Simulation summary

Formula	Space group	System	measured	Method	Remark	Result
Al2V3Nb3	I4mm	-	-	TM	doubtful: the cell isn't fully relaxed	atomic volume 15.5 Å³ per atom
FeCrTa2	Fm-3m	biaxial ε∥ = +3%, (001) plane	-	HSE06	-	lowest ω_opt(Γ) (< 0 if imaginary) 148.6 cm^-1
Co5Cr	P4/mmm	-	-	LDA	-	magnetic moment per atom 1.03 Bohr magnetons per atom
Sr2Zn2GeSn	P-6m2	-	-	HSE06	-	calculated energy gap 0.00 eV
ZnPd7	Fm-3m	-	-	PBEsol	-	ΔHf -0.17 eV atom⁻¹
KRbCsSb	F-43m	-	-	PBEsol	-	ΔHf -0.40 eV atom⁻¹
Al5GaP6	P-4m2	under 4 GPa	-	GW (G0W0@HSE06)	-	calculated energy gap 2.40 eV
In2O3	Pnnm	-	In2O3 (R-3c): volume 12.61 Å³/atom (diffraction)	HSE06	-	atomic volume 17.8 Å³ per atom